Computed values

Crystal & Symmetry & System & Theory & Remark & Result & experimental value \\
\hline
SrBe$_2$N$_2$ & I4/mcm & (100) slab, 11.2 Å thick film & r²SCAN & - & EA 2.69 eV & - \\
CaTi$_2$O$_4$ & Cmcm & chlorine substituting for oxygen (ClO) (next to 2 Ca and 3 Ti), site fraction 1/24 & GGA-PBEsol & - & ΔE$_{sub}$ 4.61 eV & - \\
Cu$_2$GaAlTe$_4$ & I$\bar{4}$2m & manganese substituting for copper (MnCu), site fraction 1/8 & mBEEF & doubtful: the moment doesn't fit the electron count, so bands are partly filled on this k-mesh & net spin magnetisation per cell 4.75 μB; maximum spin magnetic moment on a single atom 4.346 μB & - \\
In2PSb & P21/m & (010) surface, 5.5 Å film & WC & doubtful: it includes the strain energy of another functional's geometry & surface energy σ 0.50 J/m2 & - \\
W3MoS8 & P-6m2 & neutral S-on-Mo antisite, 48-atom cell & HSE06+D3(BJ) & - & calculated largest energy gap near the Fermi level 0.563 eV; calculated highest occupied to lowest unoccupied eigenvalue gap 0.357 eV & Mo0.25W0.75S2 (alloy, P63/mmc): band gap 2.27 eV (1 layer, 300 K, scanning tunnelling spectroscopy) \\
KLaTi2O6 & P4/mmm & N substituting for O (site 2 of 3), 4.17% N & r²SCAN & - & net spin magnetisation per cell 1 μB; maximum spin magnetic moment on a single atom 0.494 μB & - \\
Sb₂OSSe & C2/m & free-standing 2D crystal, 2 layers thick & HSE06+D3 & - & EA 3.39 eV & - \\
Ca₂PdPtO₆ & P312, No. 149 & - & SevenNet-0 (machine-learned potential) & - & polycrystalline shear wave velocity 2.412 km/s; Debye temperature from elastic constants 333.8 K & - \\
Au4CuSn3 & P-6m2 & neutral Cu-on-Sn antisite (site 2 of 2), 32-atom cell & TASK & - & DOS within ~0.4 eV of E$_F$ 0.363 states/eV per atom & - \\
BeAg₂GeS₄ & I4̄, No. 82 & - & GGA-PBEsol & - & heat of formation -0.46 eV atom⁻¹ & - \\
scandium(III) telluride & C2/m & neutral scandium self-interstitial (Sc$_{\mathrm{i}}$), 30-atom simulation cell, Te-rich chemical potentials & GGA-PBEsol & - & formation enthalpy 1.31 eV & - \\
WIr$_3$Co$_2$ & - & (110)-cut slab, thickness t ≈ 8 Å (ordered-cell indices), Ni substitution at the outermost Co sites & GGA-PBEsol & - & mean nearest-neighbour (NN) spacing 2.505 Å; thickness between the outermost atoms 6.541 Å; nearest-neighbour separation between a substitutional atom and the host film 2.422 Å & - \\
Cd$_5$Zn$_3$Se$_6$Te$_2$ & R3m & neutral antisite cadmium on the tellurium sublattice (CdTe) (next to 4 Cd), 48-site supercell, all Δμ = 0 relative to the elemental phases & HSE & - & formation enthalpy 2.63 eV & - \\
Co2PdNi2 & R-3m & - & GGA-PBEsol & - & net magnetic moment μ 0.97 Bohr magnetons per atom & - \\
YInSe$_3$ & P2$_1$/m & (100) slab, 13.9 Å thick film & HSE & - & calculated E$_{gap}$ 2.58 eV & - \\
Mn$_2$Ir$_2$Co$_2$GaSi & P$\bar{4}$m2 & indium substituting for gallium (InGa), site fraction 1/4 & r2SCAN+rVV10 & - & ΔE$_{sub}$ 1.09 eV & - \\
VMoRu & P4/nmm & (110) slab, 8.5 Å thick film & r²SCAN & - & surface energy σ 2.71 J/m2 & - \\
PtGe2 & P-1 & neutral Pt vacancy, 36-atom cell & HSE & - & DOS within ~0.4 eV of E$_F$ 0.340 states/eV per atom & - \\
CaSc$_4$Zn$_5$ & P4/mmm & (110) slab, 4.7 Å thick film & r²SCAN & - & workfunction 3.51 eV & - \\
Y$_2$CuAs$_2$ & P6$_3$/mmc & - & GGA-PBEsol & - & DOS within ~0.4 eV of E$_F$ 0.311 states/eV per atom & - \\
KFeO₂ (potassium ferrite) & I4̄2d, tetragonal & rubidium-on-potassium substitution, 1/8 substitution & HSE & - & a-axis lattice constant 5.644 Å; c-axis length 8.077 Å; mean dopant–neighbour distance over the 4 closest atoms 2.804 Å; change in average atomic volume 0.933 % & - \\
HfTaS2Se2 & C2/m & sheet, 1 layer & r2SCAN+D3(BJ) & - & DOS within ~0.2 eV of E$_F$ 0.386 states/eV per atom & - \\
CrPdAs & P-62m & (10-10) surface, 5.6 Å film & PET-OMat-S (machine-learned potential) & - & surface energy σ 0.92 J/m2 & - \\
PdPt$_2$Si$_2$ & P4/mbm & - & r²SCAN & - & incompressibility 209 GPa & - \\